First-principles data

formula, space group, functional, result, experiment
MgMn5Cr(PO4)6, P1, r2SCAN+U, chromium site moment 2.37 Bohr magnetons, -
SrPd7Bi2P2, C2/m, r2SCAN, theoretical electronic band gap 0.00 eV, -
Ca3Ga2GeSi, Imm2, r2SCAN, C11 144 GPa; C12 18.1 GPa; C13 26.2 GPa; C22 92.6 GPa; C23 24.1 GPa; C33 122 GPa, -
LiMn2F6, C2, HSE06, maximum absolute local magnetic moment on Mn (atomic-sphere integration) 4.20 Bohr magnetons, -
AgTi4S8, C2/m, r2SCAN, silver 4d occupation number per atom 9.7; mean energy of the filled silver 4d states measured from the Fermi level -4.24 eV; titanium 3d occupation number per atom 2.7; mean energy of the filled titanium 3d states measured from the Fermi level -3.65 eV; sulfur 3p occupation number per atom 4.6; mean energy of the filled sulfur 3p states measured from the Fermi level -3.65 eV, -
K2Mn2C12O12·2H2O, P21/c, r2SCAN+rVV10, "electron DOS effective mass 12 m₀; effective density of states at the conduction band edge at room temperature 1.1e+21 cm^-3; CB1–CB2 separation within the CBM spin channel 0.00 eV; m*_DOS,h 23 m₀; hole effective density of states (Nv) at room temperature 2.8e+21 cm^-3; energy separation to the next valence band of the same spin 0.00 eV", -
CsLiCeCl6, P-31c, r2SCAN+rVV10, ΔE_f -2.28 eV per atom, -
Ca2PdPt4Sb3, P-4m2, r2SCAN, reflectance at a wavelength of 450 nm 39 %; reflectance at a wavelength of 550 nm 47 %; reflectance at a wavelength of 633 nm 54 %; reflectance at a wavelength of 650 nm 54 %, -
MnGa2S4, Pm, r2SCAN, V/N 21.9 Å³ per atom, MnGa2S4 (C2/c): volume 20.77 Å³/atom (diffraction)
C16H11N3, P-1, r2SCAN+rVV10, V/N 9.9 Å³ per atom, "volume 9.89 Å³/atom (293 K, diffraction)"
Na5NbS4Cl2, Amm2, r2SCAN+rVV10 shifted to the HSE06 gap, energy at which direct absorption first reaches 1 per micrometre 3.23 eV; theoretical absorption onset relative to the band gap 0.03 eV; energy at which direct absorption first reaches 10 per micrometre 3.64 eV; α_dir(589 nm) 0.00 per μm; ideal solar cell efficiency for a 0.5 μm thick absorber with direct absorption only 2.6 %, -
CaCuGe2O6, P2_1/c, r2SCAN+U, ΔE_f -2.04 eV per atom, -